Calculated properties

With LDA, we obtain for a 2D slab of Fe2P2S3Se3 in Cm (1 monolayer) a magnetization M of 0.78 μ_B/atom.

With r²SCAN, we obtain for Fe2Co2PtNi in Amm2 a magnetization M of 1.74 μ_B/atom.

Calculations on a (100)-oriented surface of LiMnAs in P4/nmm (t_film = 5.7 Å) with LDA (remark: not the ground state) yield a magnetization M of 0.81 μ_B/atom.

Calculations on a (10-10)-oriented surface of NiAs-type CrSb in P6_3/mmc (t_film = 10.3 Å) with PBEsol yield a magnetization M of 1.42 μ_B/atom.

With PBEsol, we obtain for a (010)-oriented surface of Fe5Co in Cmmm (t_film = 12.0 Å) a magnetization M of 2.36 μ_B/atom.

With vdW-DF, we obtain for MnCo3 in Pmmm a magnetization M of 1.13 μ_B/atom. Experiment gives Co0.75Mn0.25 (alloy, Fm-3m) a saturation moment per atom of 0.5 μB (magnetisation).

With PBEsol, we obtain for a (110)-oriented surface of MnAl in P4/mmm (t_film = 11.6 Å) a magnetization M of 1.19 μ_B/atom.

With PBEsol, we obtain for Ti2NbVO8 in C222 a magnetization M of 0.16 μ_B/atom.